DFT results

Formula  Space group  System  Method  Remark  Highest zone-center phonon frequency [cm⁻¹]  expt.
MoPt2-type Pt$_2$V  Immm  -  HSE06  without LO-TO splitting  240  -
HgSe$_2$Te$_2$Zn$_3$  R3m  +1% uniaxial strain along [1-100]  r²SCAN  without LO-TO splitting  220  -
Al$_5$AsSb$_4$  R3m  -  r²SCAN  without LO-TO splitting  361  -
rhombohedral S  -  at 2 GPa  r²SCAN+D3(BJ)  without LO-TO splitting  472  S (R-3) at ambient pressure: highest zone-centre phonon 471 cm⁻¹ (183 K, Raman)
Cs$_3$SeTaTe$_3$  R3m  -  r²SCAN  without LO-TO splitting  284  -
GaInP$_2$  Cmmm  at 6 GPa  PBEsol  without LO-TO splitting  413  GaInP2 (alloy, F-43m) at ambient pressure: highest zone-centre phonon 372 cm⁻¹ (infrared transmission)
YZn3Ru2  Cmmm  -  HSE06  without LO-TO splitting  271  -
Y2Sc3N5  C2/m  -  PBEsol  without LO-TO splitting  598  -
AsAuSi  R3m  +1.5% uniaxial strain along [11-20]  r²SCAN  without LO-TO splitting  482  -
CoNbPd  Imm2  -  PET-OMat-S (machine-learned potential)  doubtful; without LO-TO splitting  215  -
AlSi$_2$Y  P-3m1  -  PBEsol  without LO-TO splitting  396  -
Au$_2$MgSnZn  P3m1  on the lattice of MgAu2ZnAl  PBEsol  without LO-TO splitting  310  -
Cd$_3$Ga$_2$Si$_2$Sr$_2$Zn  C2  -  PBEsol  without LO-TO splitting  327  -
IrNiPtTi  Pmmm  -  PBEsol  without LO-TO splitting  234  -
Ga5PAs3Sb  R3m  +0.75% uniaxial strain along [11-20]  PET-OMat-S (machine-learned potential)  without LO-TO splitting  336  -
Mo$_2$SSe$_3$  P-3m1  on the lattice of Ti2SSe3  r²SCAN+rVV10  without LO-TO splitting  336  -